We ran PBE+D3(BJ) on the (11-20) CaAgAs surface (P63/mmc, #194) (8.8 Å thick layer) and found that its ionisation energy is 3.71 eV.
We ran vdW-DF-cx on a two-dimensional crystal of P-Cu2WS4 (1-layer slab) and found that its ionisation energy is 5.76 eV.
We ran r2SCAN on the (11-20) InAlO3 surface (R3m, #160) (9.7 Å thick layer) and found that its ionisation energy is 5.86 eV.
We ran HSE06 on a sheet of BiSbSTe2 (R3m) (3 layers) (remark: doubtful) and found that its ionisation energy is 4.21 eV.
When a two-dimensional crystal of ordered GaTe0.5Se0.5 (R3m, #160) (2 layers thick) is calculated with HSE06@PBE (remark: doubtful), the ionisation energy is 5.85 eV.
When a (110)-oriented film of AlP (t ≈ 10 Å, outermost P atoms replaced with As) is calculated with PBEsol, the ionisation energy is 5.49 eV.
When the (100) monoclinic NaN3 surface (11.8 Å thick layer) is calculated with HSE06@PBE, the ionisation energy is 6.30 eV.
When the (100) ordered Mg0.2Cd0.8S0.2Se0.8 surface (Imm2, #44) (8.5 Å thick layer) is calculated with PBE+D3, the ionisation energy is 5.72 eV.
We ran LDA on the (10-10) surface of wurtzite InP (P63mc) (7.1 Å film) and found that its ionisation energy is 5.32 eV. Measurements on InP (F-43m) find an ionisation energy of 5.85 eV.
We ran PBEsol on the (11-20) surface of R8 Sn (R-3) (12.7 Å film, hydrogen-capped) and found that its ionisation energy is 4.33 eV.
We ran rev-vdW-DF2 on the (001) BaAgO2 surface (Cmcm, #63) (4.4 Å thick layer) and found that its ionisation energy is 4.49 eV.
When a sheet of GeCrTe3 is calculated with PBE+U, the ionisation energy is 4.77 eV.
When a two-dimensional crystal of CdPTe3 (R-3, #148) (2 layers thick) is calculated with HSE06@PBE, the ionisation energy is 5.44 eV.
We ran LDA on the (11-20) ordered Cd0.5Zn0.5Se surface (P3m1, #156) (8.3 Å thick layer) and found that its ionisation energy is 5.87 eV.
We ran PBEsol+D3(BJ) on the (010) SnSi2CGe2 surface (Cm, #8) (7.4 Å thick layer) and found that its ionisation energy is 4.60 eV.
When the (100) Ge3Si2C surface (Imm2, #44) (3.6 Å thick layer) is calculated with r2SCAN, the ionisation energy is 5.21 eV.
When the (0001) InGaO3 surface (R-3, #148) (18.8 Å thick layer) is calculated with PBE+D3, the ionisation energy is 6.30 eV.
We ran PBE on the (110) surface of chalcopyrite CuInS2 (I-42d) (3.9 Å film) and found that its ionisation energy is 5.18 eV. Experimentally, CuInS2 (I-42d) has an ionisation energy of 5.05 eV.
When a sheet of GaSe (P-6m2) (2 layers) is calculated with PBE+D3(BJ), the ionisation energy is 5.46 eV. Experiment gives GaSe (P-6m2) an ionisation energy of 5.4 eV (ultraviolet photoemission in ultrahigh vacuum).
When the (110) rock-salt KCl surface (Fm-3m, #225) (11.3 Å thick layer) is calculated with PBE, the ionisation energy is 5.77 eV. In experiments on KCl (Fm-3m), the ionisation energy is 8.72 eV (photoelectric threshold).
We ran PBEsol on a sheet of Hf2TiSnS8 and found that its ionisation energy is 6.30 eV.
We ran PBE on a (110)-oriented film of SiO2 (approximately 12 Å thick) and found that its ionisation energy is 8.03 eV.
When a two-dimensional crystal of ordered Mo0.25W0.75STe is calculated with PBEsol (remark: doubtful), the ionisation energy is 5.73 eV.
When a sheet of Ga2TeS is calculated with PBEsol (remark: doubtful), the ionisation energy is 4.78 eV.
When the (010) CaZn3O4 surface (Amm2, #38) (11.8 Å thick layer) is calculated with WC, the ionisation energy is 5.31 eV.
We ran PBE+D3 on the (100) ordered In0.2Ga0.4Al0.4P surface (Imm2, #44) (7.8 Å thick layer) and found that its ionisation energy is 5.23 eV.
When the (100) ordered GaAs0.8Sb0.2 surface (Imm2, #44) (8.2 Å thick layer) is calculated with PBE+D3, the ionisation energy is 4.83 eV.
When a sheet of GeSb2S2Te2 (R3m) (1 layer) is calculated with r2SCAN (remark: doubtful), the ionisation energy is 5.18 eV.
We ran rev-vdW-DF2 on a sheet of GeSb2Se2Te2 (R3m) (1 layer) (remark: doubtful) and found that its ionisation energy is 5.10 eV.
When a two-dimensional crystal of AuCuO4F2 (C2, #5) (1-layer slab) is calculated with r2SCAN+D3(BJ), the ionisation energy is 7.29 eV.
We ran LDA on the (110) surface of NaAgCl2 (P4/mmm) (5.5 Å film) and found that its ionisation energy is 5.59 eV.
When a two-dimensional crystal of α-HgI2 (P42/nmc, #137) (2 layers thick) is calculated with LDA, the ionisation energy is 5.85 eV.